crystal	symmetry	case	expt.	method	remark	result
MnFe6	C2/m	(100) surface, 8.7 Å film	-	DFT-r2SCAN	doubtful: it includes the strain energy of another functional's geometry	surface energy 2.6 J/m2
Ge₃Si(101̄0) surface	P6₃mc, #186	10.3 Å film, hydrogen-capped	-	DFT-HSE06	-	calculated smallest direct gap 1.537 eV
Na2S	Fm-3m	(110) surface, 11.3 Å film	-	DFT (LDA)	-	mean distance to the nearest neighbour 2.719 Å; distance between the film's outermost nuclei 8.925 Å; shortest distance between two atoms 2.692 Å
SrPdCdGa2	P4/nmm	-	-	revPBE	doubtful	density of states within about 0.2 eV of the Fermi level 0.484 states/eV per atom
Cu₃Zn(112̄0) surface	R3̄m, #166	6.4 Å film	-	DFT-PBE	-	work function 4.4 eV
TiNiSi₄	R3̄m, #166	Co-for-Ni substitution, 1 in 4	-	DFT-PBE	doubtful: it includes the strain energy of another functional's geometry	substitution energy -0.5 eV
Mg₂Sn(101̄0) surface	P6̄2m, #189	14.6 Å film	bulk Mg2Sn (antifluorite, Fm-3m): band gap 0.21 eV (298 K)	DFT (LDA)	-	calculated band gap 0.0 eV
In₃GaTe₄(100) surface	I4̄2m, #121	8.3 Å film	-	DFT-PBEsol	-	electron affinity 4.5 eV
cubic ScN(110) surface	-	6.4 Å film	-	DFT-PBE	-	surface energy 2.5 J/m2
Ta4CN	P-3m1	B substituting for C, 1 in 4	-	DFT-PBEsol	-	density of states within about 0.4 eV of the Fermi level 0.330 states/eV per atom
r-BN	-	2D sheet, 1 layer	BN (R3m): optical gap 6.15 eV (film, 1 layer, 4 K, deep-UV reflectance contrast)	DFT-PBE	-	calculated band gap 4.7 eV
ferroelectric LiNbO₃(112̄0) surface	-	10.3 Å film	bulk LiNbO3 (R3c): smallest direct gap 3.9 eV (single crystal, 298 K, direct transition)	vdW-DF-cx	-	calculated smallest direct gap 3.043 eV
HfTiO₄(010) surface	P2₁2₁2, #18	5.1 Å film	-	PBE+U	-	ionization energy 6.6 eV
Ta₂NbN₃	P6̄, #174	Pb-for-Ta substitution (3-fold site), 1 in 12	-	DFT-PBEsol	-	substitution energy 5.5 eV
HfO2	Pca21	La substituting for Hf, 1 in 8	-	AM05	-	net spin moment of the cell 1 μB; largest spin moment on one atom 0.420 μB
Ir2PdNiGe4	Pm	-	-	DFT-PBEsol	-	density of states within about 0.4 eV of the Fermi level 0.283 states/eV per atom
ZrTi₅N₆(100) surface	C2/m, #12	6.4 Å film	-	vdW-DF-C09	-	work function 3.1 eV
PtCu₂(001) surface	I4/mmm, #139	9.8 Å film	-	DFT (LDA)	-	density of states within about 0.2 eV of the Fermi level 0.415 states/eV per atom
zinc-blende SiGe(110) surface	F4̄3m, #216	5.9 Å film, hydrogen-capped	-	DFT-PBEsol	-	ionization energy 4.7 eV
W₃MoO₁₂	P4, #75	-	-	DFT-HSE06	-	calculated widest gap near the Fermi level 1.700 eV; calculated gap between filled and empty levels 1.700 eV
Zn₃Sn	Pmmn, #59	Ga-for-Zn substitution (next to 3 Sn and 7 Zn), 16.7% Ga	-	DFT-PBE	-	lattice constant a 4.245 Å; lattice constant b 5.448 Å; lattice constant c 6.727 Å; mean distance from the doped site to its 10 nearest neighbours 2.898 Å; change in volume per atom 2.689 %
Rb₂SbCl₆	Fm3̄m, #225	neutral O at an interstitial site, 36-atom cell, from the pure elements	-	SCAN	doubtful: it includes the strain energy of another functional's geometry	formation energy 0.1 eV
MoSeTe	Pmn2₁, #31	2D sheet, 1 layer	-	HSEsol	-	calculated smallest direct gap 0.517 eV
In₃PAsSb	P3m1, #156	neutral Sb vacancy, 24-atom cell, from the pure elements	-	PBE+D3(BJ)	doubtful: it includes the strain energy of another functional's geometry	formation energy 1.5 eV